First-principles data

GW (G0W0 from r2SCAN) run on rhombohedral Ge₄Se₃S (R3̄m, rhombohedral), start: r²SCAN finished: theoretical band gap = 0.45 eV [experiment: GeS0.25Se0.75 (alloy, Pnma): band gap = 1.27 eV (nanostructure, diffuse reflectance)]
r2SCAN+rVV10 run on triclinic Ir₂RuPdTe₈ (P1̄, triclinic) finished: bulk modulus = 112 GPa
r2SCAN run on rhombohedral chromium diboride (R3̄m, rhombohedral) finished: shear modulus = 224 GPa, Young's modulus = 492 GPa [experiment: CrB2 (P6/mmm): shear modulus = 175 GPa (single crystal, 300 K, rectangular parallelepiped resonance), Young's modulus = 540 GPa]
RPBE run on trigonal Al₂Ga₃Sc (P3̄m1, trigonal), (202̄1) face, slab: large finished: adsorption energy of H by RPBE = 0.03 eV, adsorption energy of CO by RPBE = -0.78 eV, adsorption energy of H less that of CO by RPBE = 0.81 eV